Simulation summary

compound & symmetry & method & volume [Å3/atom] & observed \\
\hline
ZrPtZnIn & F$\bar{4}$3m, no. 216 & r2SCAN & 17.9 & - \\
NiPt2Sn4 & R-3m & r2SCAN & 20.3 & - \\
CrTi$_3$(PO$_4$)$_6$ & R3, no. 146 & r2SCAN & 13.0 & - \\
SrAuSn$_2$ & P2$_1$/m, no. 11 & r2SCAN & 27.5 & - \\
Na$_3$Ag$_3$Sb$_2$ & R$\bar{3}$m, no. 166 & r2SCAN+rVV10 & 25.3 & - \\
PtVTe$_4$ & P2/m, no. 10 & r2SCAN+rVV10 & 25.9 & - \\
Rb$_2$Co$_2$RhS$_4$ & Fmmm, no. 69 & r2SCAN & 22.7 & - \\
Pd$_7$P & Aea2, no. 41 & r2SCAN & 14.9 & - \\
Ba$_2$AlSi & Amm2, no. 38 & r2SCAN & 34.8 & - \\
Sm$_3$Ru$_2$Ge$_4$ & C2/m, no. 12 & r2SCAN & 20.6 & volume 20.09 Å³/atom (diffraction) \\
Ga$_2$VBr$_8$ & C2/m, no. 12 & r2SCAN+U+rVV10 & 30.2 & - \\
Tl$_3$U$_2$TiSe$_6$ & C2/m, no. 12 & r2SCAN+rVV10 & 27.7 & - \\
NpN$_2$ & Fm$\bar{3}$m, no. 225 & r2SCAN & 11.9 & volume 12.57 Å³/atom (298 K, diffraction) \\
LaScCo$_{10}$ & Pmmm, no. 47 & r2SCAN & 13.9 & - \\
NiRhPtSn & F$\bar{4}$3m, no. 216 & r2SCAN & 14.9 & - \\
Na$_3$LaU$_2$Se$_6$ & C2/m, no. 12 & r2SCAN+rVV10 & 27.1 & - \\
RbAc2US6 & R3 & r2SCAN+rVV10 & 31.2 & - \\
rock salt thallium chloride & - & r2SCAN+rVV10 & 32.2 & TlCl (Pm-3m): volume 29.68 Å³/atom (diffraction) \\
Ni6Cu5As & Immm & r2SCAN & 11.1 & - \\
MnICl & P2$_1$/c, no. 14 & r2SCAN+U+rVV10 & 29.4 & - \\
Ru$_2$Sb$_2$O$_7$ & Fd$\bar{3}$m, no. 227 & r2SCAN & 11.6 & - \\
ScMnC & C2/m, no. 12 & r2SCAN & 11.9 & - \\
UIr$_2$Zn$_{20}$ & Fd$\bar{3}$m, no. 227 & r2SCAN & 15.2 & - \\
PbCo(SO4)2 & C2/m & r2SCAN+U & 13.3 & - \\